Computed values

TlGeI2Cl in #9 was studied in r2SCAN with spin-orbit coupling, where its r2SCAN Rashba coefficient αR at the CBM equals 0.20 eV Å, its r²SCAN single-axis weight of the spin polarisation at the bottom of the conduction band equals 86 %, its overall weight of one spin axis in the CB-edge spin texture with the r2SCAN meta-GGA equals 81 % and its r2SCAN VBM valley splitting equals 0.000 meV. Within DFT-r2SCAN, BPS4 in I222 is found to have a hole effective mass in the heaviest direction of 7.27 m_0, a separation ΔE between the top valence band and the next lower band at the hole band edge of 1.23 eV, a min[E_CB2(k) − E_CB1(k)] for k near the CBM of 0.78 eV and a smallest separation ΔE_min to the next band for near-edge hole states of 0.78 eV. As measured, ScSi2 (P6/mmm) has a volume of 14.97 Å³/atom (diffraction). ScSi2 (scandium disilicide) in #191 was studied in DFT-r2SCAN, where its volume per atom equals 16.8 Å³ per atom. AlBiO3 in #160 was studied in DFT-r2SCAN, where its E_f equals -2.26 eV atom⁻¹. Within DFT-PBEsol, AuSrSi in #187 is found to have an electrical resistivity due to phonon scattering at 300 K along the least resistive direction of 17.48 uOhm cm, an electrical resistivity anisotropy ratio (max/min) of 5.13, a ρph(77 K) from Ziman's resistivity formula of 4.02 uOhm cm, a temperature coefficient of the phonon-limited resistivity at 300 K of 0.36 % per K, a Drude transport lifetime τtr at T = 300 K of 8.5 fs and an unscreened plasma energy ħω_p calculated with the PBEsol functional of 4.92 eV. Within phonons alone in r2SCAN, at 300 K, ZnCu3Pd4 in #229 is found to have a r2SCAN electron mean free path at 300 K of 55.9 nm. ZnCoNb4 in #124 was studied in DFT-PBEsol, where its volume per atom equals 15.8 Å³ per atom. In experiments on ZrGe2 (Cmcm), the volume is 17.78 Å³/atom (diffraction). ZrGe2 (zirconium digermanide) in #63 was studied in DFT-r2SCAN, where its volume per atom equals 18.2 Å³ per atom. Within DFT-r2SCAN, SrCdBiH in R-3m is found to have a density ρ of 6.46 g cm⁻³ and a cohesion energy of 2.39 eV atom⁻¹. Within r2SCAN+rVV10, ZrNiSe2 in #156 is found to have an E_f of -1.11 eV atom⁻¹. Within DFT-r2SCAN, Ti2HoKO6 in #31 is found to have an electronic dielectric constant of 5.67, a frequency of the lowest Γ-point optical mode of 86 cm-1, a maximum zone-center phonon frequency with LO-TO splitting of 811 cm-1 and an average frequency of the IR-active modes of 110 cm-1. Within DFT-r2SCAN, double perovskite barium holmium niobate is found to have a volume per atom of 15.0 Å³ per atom. Within DFT-r2SCAN, Cs2TeI6 (cesium hexaiodotellurate) in #225 is found to have an ion-clamped dielectric constant (r²SCAN) of 5.22. Within a calculation of effective masses (r2SCAN on HSE06+D3's structure, without spin-orbit coupling), GaAuS3 in #51 is found to have a magnitude of the exchange splitting of the valence band edge of 0.00 eV. Li2SiN2 in #164 was studied in DFT-HSE06, where its net magnetization equals 0.00 μB per atom. Within DFT-r2SCAN, BiI2Cl in #44 is found to have a volume per atom of 41.7 Å³ per atom.